Simulation summary

[r2SCAN meta-GGA] C54 TiSi2(001) slab (Fddd), 6.4-Å-thick slab: surface energy = 2.03 J/m²
[r2SCAN+rVV10] Ge1 Hf1 O7 Sc2(010) slab (Cm), 8.8-Å-thick slab (remark: doubtful: it includes the strain energy of another functional's geometry): surface energy = 1.44 J/m²
[DFT (PBEsol)] Ag1 Cl2 Li1 (P4/mmm): average volume per atom = 19.0 A^3/atom
[DFT (PBE)] Al1 Ga1 N2(11-20) slab (P3m1), 6.3-Å-thick slab: CBM depth below vacuum = 3.66 eV
[DFT-LDA] Mo1 Nb2 Se8 W1 (Pmm2), V_Nb (q = 0) defect (site 1 of 2), 24 atoms per supercell: density of electronic states g(E) within roughly 0.4 eV on either side of the Fermi level = 0.447 states/eV per atom
[DFT (PBE)] GeSiO4 (C2221), neutral F interstitial, 24-atom cell, from the pure elements: defect formation enthalpy ΔHf = 0.43 eV
[r2SCAN meta-GGA] Ge1 La1 O8 Si1 Ta1(100) slab (I-4m2), 10.4-Å-thick slab: ionization energy = 7.14 eV
[DFT (PBE)] Mg2 Si2 Zn1(001) slab (P2/c), 16.7-Å-thick slab: electron work function = 3.39 eV
[DFT (PBEsol)] Hg3 Li1 (P63/mmc), at a (0001) biaxial strain of +1.2%: unit-cell edge length a = 6.318 angstrom, c-axis lattice parameter = 4.713 angstrom; vs experiment: unstrained Hg3 Li1 (Ni3Sn type, hexagonal, P63/mmc): a = 6.253, c = 4.804 Å
[DFT (PBE)] Nb1 O6 Sr2 Ti1 (P4/mmm), V_O (q = 0) defect (next to 2 Nb), pure-element reservoirs, 30-atom supercell (remark: doubtful: it includes the strain energy of another functional's geometry): defect formation enthalpy ΔHf = 5.94 eV
[DFT (PBEsol)] MgScGaO4 (R3m): elastic constant C13 = 117.2 GPa, elastic constant C33 = 239.8 GPa, elastic constant C44 = 73.63 GPa, νH = 0.320, polycrystalline longitudinal elastic wave velocity vl = 7.777 km/s, isotropic aggregate VS = 4.001 km/s
[CHGNet 0.3.0 (machine-learned potential)] dhcp La (P63/mmc), (0001) surface, 9.1 Å film: surface energy = 0.45 J/m²
[DFT (PBEsol)] W2Mo3 (Fmmm), (010) surface, 6.7 Å film: average nearest-neighbor distance = 2.655 angstrom, vertical distance between the film's topmost and bottommost nuclei = 4.306 angstrom, minimum interatomic distance = 2.644 angstrom
[DFT (PBEsol)] Pd2 Si1 (I4/mmm), Si_Pd (q = 0) defect, in-plane strain: +1.5% biaxial, plane: (001), cell size: 24 atoms, μ_Si at the Si-rich limit: defect formation enthalpy ΔHf = 0.82 eV
[PBE+U] Ba1 Ca1 Cu4 O4 (I-4m2): harmonic average of the effective mass of holes over crystal directions = 2.323 m_0
[HSE06 hybrid DFT] Ba2 O6 Sb1 V1 (P4/mmm), Cu_i (q = 0) defect, 30 atoms per supercell: M_tot per cell = 5.16 Bohr magnetons, maximum site-projected spin moment = 1.460 Bohr magnetons
[PET-MAD-S 1.6 (machine-learned potential)] Hf1 N2 Ta1 (P-6m2), Se_N defect, 1-in-18 replacement: energy of substitution = 5.42 eV
[DFT (PBEsol)] Ca1 Co2 P2 (I4/mmm), V_Ca (q = 0) defect, pure-element reservoirs, 25-atom supercell: defect formation enthalpy ΔHf = 3.15 eV
[DFT (PBEsol)] LaPt4In (F-43m), neutral In-on-Pt antisite, 24-atom cell: average nearest-neighbor outward relaxation at the defect site = -0.009 angstrom, max. displacement of host atoms = 0.164 angstrom
[rev-vdW-DF2] Hf2 S1 Se5 Zr1 (Cm), ultrathin sheet, 2L: CBM depth below vacuum = 5.27 eV
[r2SCANh+D4] zincite (ZnO), (10-10) face, 8.5-Å-thick slab: CBM depth below vacuum = 4.31 eV; vs experiment: electron affinity = 4.6 eV (single crystal, (10-10) face, sputtered and annealed, extrapolated to time zero after annealing, ARUPS)
[DFT (PBE)] α-GeSe (Pnma), ultrathin sheet, 3L: CBM depth below vacuum = 3.59 eV; vs experiment: GeSe (Pnma): electron affinity = 4.27 eV (ionisation energy less the band gap)
[DFT (PBEsol)] LiLaIn3Ga3 (P-4m2): density of electronic states g(E) within roughly 0.4 eV on either side of the Fermi level = 0.442 states/eV per atom, mixing energy relative to LiLaIn6 and LiLaGa6 in the P4/mmm structure = 17.71 meV per atom
[r2SCAN+D3(BJ)] rock-salt GaN(001) slab, 10.7-Å-thick slab (remark: doubtful: it includes the strain energy of another functional's geometry): surface energy = 1.55 J/m²
[DFT (PBE)] R8 Ge (R-3), (11-20) surface, 17.5 Å film, hydrogen-capped (remark: doubtful): electron work function = 4.22 eV
[PET-OMAD-S (machine-learned potential)] Ag1 Bi1 Br2 Cs2 I4 (I4/mmm): average volume per atom = 39.9 A^3/atom
[DFT (PBEsol)] ScAlO3 (C2/m), (100) surface, 12.5 Å film: CBM depth below vacuum = 2.41 eV
[RPBE+D3] S1 Se1 Sn1 (P3m1), ultrathin sheet, 4L: computed minimum direct energy gap = 1.112 eV
[HSE06 hybrid DFT] Ba5 O6 Sr1 (C2/m): computed largest energy gap near the Fermi level = 3.453 eV, computed occupied-unoccupied gap = 3.453 eV
[SevenNet-0 (machine-learned potential)] Nb1 Si4 Ti1(010) slab (P21/m), 5.4-Å-thick slab: surface energy = 1.54 J/m²
[revPBE] Pd1 Si2 Ti1(110) slab (Pmc21), 8.8-Å-thick slab: density of electronic states g(E) within roughly 0.2 eV on either side of the Fermi level = 0.546 states/eV per atom
[PBE+D3(BJ)] Sb4 Se1 Te5 (C2/m), V_Te (q = 0) defect (site 1 of 3), pure-element reservoirs, 30-atom supercell: defect formation enthalpy ΔHf = 1.72 eV